Within DFT (r2SCAN), BaMg2P2 (space group I4/mmm) is found to have an electron effective mass of 0.31 m0.

Within PBEsol+D3(BJ), NaCaLuH6 (space group P-6) (+1.6% biaxial strain in the (11-20) plane) (remark: doubtful) is found to have an electron effective mass of 1.05 m0.

Measurements on ZnTe (F-43m) find an electron mass of 0.13 m_e. Within WC, wurtzite ZnTe is found to have an electron effective mass of 0.08 m0.

C7H4Cl2O (space group P21) (ε_biax = +3% in the (001) plane) was studied in rVV10 (remark: doubtful: the result may have an error that comes from the set-up or the analysis), where its electron effective mass equals 3.96 m0.

MgZrTe2 (space group P63/mmc) (at 2 GPa) was studied in TM (remark: doubtful: the gap is so narrow that the bands may be inverted), where its electron effective mass equals 0.59 m0.

Within mTASK, LaHfNbO6 (space group P312) (remark: doubtful: the run may have ended in a false, metastable or unconverged electronic or spin state) is found to have an electron effective mass of 1.83 m0.

Within TASK, C18H10Cl2O2S2 (space group P-1) (ε = -3.6% along [100], all other strain components zero) (remark: doubtful) is found to have an electron effective mass of 6.94 m0.

Sr3Ga3Ge2TaO14 (space group P321) (+2% biaxial strain in the (0001) plane) was studied in hybrid DFT (HSE06), where its electron effective mass equals 0.42 m0.

BeMg3S4 (space group I-42m) (fixed BeCd3S4 cell) was studied in DFT (PBEsol), where its electron effective mass equals 0.25 m0.

KYbO2 (space group R-3m) (fixed RbYbO2 cell) was studied in hybrid DFT (HSE06), where its electron effective mass equals 0.43 m0.

Within LAK, Rb2Ga2As2O (space group C2/m) is found to have an electron effective mass of 0.30 m0.

Within TASK, NaLi2YP2 (space group P-3m1) is found to have an electron effective mass of 0.46 m0.

Within DFT (r2SCAN), CdAlInS2Te2 (space group C2) is found to have an electron effective mass of 0.21 m0.

CoI3 (space group C2/m) was studied in r2SCAN+rVV10 (remark: doubtful), where its electron effective mass equals 1.24 m0.

RbNbS3 (space group Amm2) was studied in TASK, where its electron effective mass equals 0.37 m0.

MgCd3Zn2Se6 (space group Cm) (-1% biaxial strain in the (001) plane) was studied in DFT (r2SCAN), where its electron effective mass equals 0.13 m0.

Ga2AlP2As (space group Pmm2) was studied in DFT (r2SCAN), where its electron effective mass equals 0.33 m0.

Within HSEsol+SOC, SrSiCl6 (space group Fm-3m) (fixed BaSiCl6 cell) is found to have an electron effective mass of 0.46 m0.

RbK4AuAs2 (space group R-3m) was studied in LAK, where its electron effective mass equals 0.24 m0.

Within MVS, Ga6PAs5 (space group C2) (+2% uniaxial deformation along [100]) is found to have an electron effective mass of 0.34 m0.

Within SCAN, Hg2Cd2S3Se (space group Pmm2) is found to have an electron effective mass of 0.04 m0.

Within hybrid DFT (HSE06), Ag2CoSnS4 (space group I-4) is found to have an electron effective mass of 0.29 m0.

A sheet of ScAlCl6 (+0.75% biaxial strain in its plane) was studied in SCAN, where its electron effective mass equals 2.09 m0.

beta-PbO (ε = +1.6% along [001], all other strain components zero) was studied in r2SCAN+D3(BJ), where its electron effective mass equals 0.35 m0.

Within rVV10, XeBr2 (space group I4/mmm) (remark: doubtful) is found to have an electron effective mass of 0.51 m0.

BaHfSb2O8 (space group C2/m) was studied in DFT (PBEsol), where its electron effective mass equals 0.45 m0.

C10H8N6 (space group P21) (pressurized to 1 GPa) was studied in rVV10, where its electron effective mass equals 5.87 m0.

Within DFT (PBEsol), BaAgNaSe2 (space group Cmme) (fixed BaAgCuSe2 cell) is found to have an electron effective mass of 0.16 m0.

Within optB88-vdW, CsB3S5 (space group P1) (-3% uniaxial deformation along [100]) is found to have an electron effective mass of 1.14 m0.

Within AK13, Mg2CuGaSe4 (space group Aem2) is found to have an electron effective mass of 0.39 m0.

Sr4Ca2SnGeSe8 (space group C2/m) was studied in DFT (r2SCAN), where its electron effective mass equals 0.32 m0.

Within DFT (r2SCAN), HgZn4S2Te3 (space group Cm) is found to have an electron effective mass of 0.12 m0.